Computed values

According to DFT-HSE06, Ga₄HgAs₄S in R3m has a calculated band gap of 1.15 eV.
According to DFT-PBEsol, Cd3Be5S4Se4 in P3m1 has a volume per atom of 19.2 Å3/atom.
At the DFT-r2SCAN level, TiRh in P4/mmm (+3% uniaxial strain along [001], other dimensions held) shows an avg. Fermi velocity v_F of 3.592 10⁵ m/s, an elastic strain energy of 10.24 meV/atom and a uniaxial normal stress (compression negative) of 8.278 GPa.
According to LDA (VWN), VS₂H in R3m has a calculated band gap of 0.97 eV.
At the r²SCAN+D3(BJ) level, CSe2 in Pa-3 (at 1 GPa) shows a calculated direct band gap of 2.558 eV.
At the DFT-r2SCAN level, Al₂Ni₂PtCu in Amm2 shows a calculated band gap of 0.00 eV.
At the DFT-PBEsol level, LaCeCu2Si2 in P-6m2 shows a volume per atom of 19.9 Å3/atom.
At the DFT-HSE06 level, SnIn₂Cl₄ in C2/m shows a calculated band gap of 2.76 eV.
At the PBEsol+U level, cesium manganese tribromide in P6₃/mmc (remark: not the ground state; doubtful) shows an orientationally averaged effective hole mass (harmonic average) of 0.927 m₀.
According to DFT-PBEsol, ordered Sn₀.₂Ge₀.₈Se in Immm (uniaxial strain ε = +1% along [001]) has a volume per atom of 22.6 Å3/atom.
According to PBEsol+SOC, SnNbO₄ in Cmmm has a D(E) averaged from about 0.2 eV below to about 0.2 eV above E_F of 0.283 states/eV per atom.
According to rev-vdW-DF2, Al₁₂NbTi₃ in Im-3m has a volume per atom of 15.7 Å3/atom.
According to DFT-HSE06, TiPdNiGa in F-43m (remark: doubtful: it includes the strain energy of another functional's geometry) has a formation energy from the elements of -0.65 eV/atom.
According to DFT-PBEsol, AuAgNa₂Te₂ in P-6m2 has a formation energy from the elements of -0.48 eV/atom.
According to DFT (LDA), Pd₂Se₃ in R-3m (under 1 GPa pressure) has a D(E) averaged from about 0.2 eV below to about 0.2 eV above E_F of 0.533 states/eV per atom.
At the HISS level, AgAuCu3In in P-3m1 (P-3m1 order with 0% unlike pairs) shows a calculated band gap of 0.00 eV.
At the MS2 level, Sr2CoAl in R3m (on the lattice of Sr2PdAl) shows a D(E) averaged from about 0.2 eV below to about 0.2 eV above E_F of 0.965 states/eV per atom and an avg. Fermi velocity v_F of 3.060 10⁵ m/s.
At the DFT-r2SCAN level, PbCdK₂ in Cmcm shows a lowest ω_opt(Γ) (< 0 if imaginary) of 38.55 cm-1.
At the PBE0@PBE level, CuAu-ordered InGaP2 in P-4m2 (+2.4% biaxial strain in the (001) plane, other dimensions held) shows a calculated direct band gap of 2.119 eV. Experimentally, unstrained Ga0.5In0.5P (alloy, F-43m) has a band gap of 1.9 eV (298 K, direct, random alloy (disordered Ga/In)).
At the DFT-PBEsol level, Mg₆S₂SeTe₃ in P3m1 shows a formation energy from the elements of -1.04 eV/atom.
According to DFT-r2SCAN, ReSrTeO₆ in P312 (remark: without LO-TO splitting) has a highest-frequency Γ mode without LO–TO splitting of 708 cm-1.
At the r²SCAN+D3(BJ) level, BiCu₃O₄ in P6₃/mmc (remark: doubtful) shows a net magnetization of 0.21 μ_B/atom.
At the DFT-HSE06 level, TiRbBr₃ in P6₃/mmc (remark: doubtful: the k-mesh, or the interpolation on it, may be too coarse) shows a largest local magnetic moment (spin contribution) of 0.765 μB.
According to PBE0, AgMnO2 in P-1 has a calculated band gap of 3.07 eV. In the lab, AgMnO2 (C2/m) shows a band gap of 1.43 eV (powder, indirect optical transition).